We ran DFT-PBEsol on ordered Sn0.5Si0.5O2 (space group Cmmm) (+1.5% biaxial strain in the (001) plane) and found that its calculated VBM–CBM gap is 1.84 eV.
When ZrVN2 (space group P4/mmm) (on the lattice of ZrTiN2) is calculated with DFT-PBE, the magnetization M is 0.40 Bohr magnetons per atom.
We ran DFT-PBE on Cu2CdHfO4 (space group P-3m1) and found that its calculated VBM–CBM gap is 0.00 eV.
When Ta2NbPO10 (space group Pmm2) is calculated with PET-OMat-S+D3(BJ) (machine-learned potential), the lowest optical phonon frequency at Γ (imaginary shown as negative) is -544.2 cm⁻¹.
When Ag3Sn (space group Pm-3m) is calculated with DFT (LDA) (remark: doubtful), the mean carrier speed at the Fermi energy is 11.85 10⁵ m/s.
When HfPtNi2Si4 (space group Pm) is calculated with DFT-PBEsol, the average volume per atom is 13.9 Å³/atom.
When ordered PtSi0.25Sn0.75 (space group Pm) is calculated with DFT (r2SCAN), the mean density of states in a window of roughly ±0.2 eV centred on EF is 0.255 states/eV per atom.
When elpasolite (K2NaAlF6) (-1% biaxial strain in the (111) plane) is calculated with DFT (r2SCAN) (remark: without LO-TO splitting), the highest phonon wavenumber at q = 0 (without LO–TO splitting) is 599 cm⁻¹. Experiment gives unstrained K2NaAlF6 (Fm-3m) a highest zone-centre phonon of 590 cm⁻¹ (infrared band).